Ag2Au in P-3m1 was studied in DFT (r2SCAN), where its a equals 2.913 Å, its c equals 7.097 Å, its crystal density equals 13.14 g/cm^3, its average nearest-neighbor distance equals 2.889 Å and its average bond length from Au to its 12 closest atoms equals 2.914 Å.

Fe2Pt3Ni in P4/mmm, #123 was studied in DFT (r2SCAN), where its a equals 2.719 Å, its c equals 11.07 Å, its crystal density equals 15.33 g/cm^3, its average nearest-neighbor distance equals 2.657 Å and its average bond length from Ni to its 12 closest atoms equals 2.666 Å.

Within DFT-PBEsol, CrCoAl in I4mm is found to have an a of 2.639 Å, a c of 9.894 Å, a crystal density of 6.647 g/cm^3, an average nearest-neighbor distance of 2.421 Å and an average bond length from Al to its 12 closest atoms of 2.573 Å.

In experiments on HfPdSi (Pnma), a = 6.57, b = 3.874, c = 7.565 Å (diffraction, on the paper's own axes). Within DFT (r2SCAN), HfPdSi in Pnma, #62 is found to have an a of 6.572 Å, a cell parameter along the b axis of 3.869 Å, a c of 7.563 Å, a crystal density of 10.81 g/cm^3, an average nearest-neighbor distance of 2.562 Å and an average bond length from Pd to its 12 closest atoms of 2.820 Å.